compound & space group & method & lattice constant a [Å] & lattice constant b [Å] & lattice constant c [Å] & lab value \\
\hline
BaGd2CuO5 & Pnma & B3LYP & 12.402 & 5.772 & 7.377 & a = 12.321, b = 5.724, c = 7.226 Å (diffraction, on the paper's own axes) \\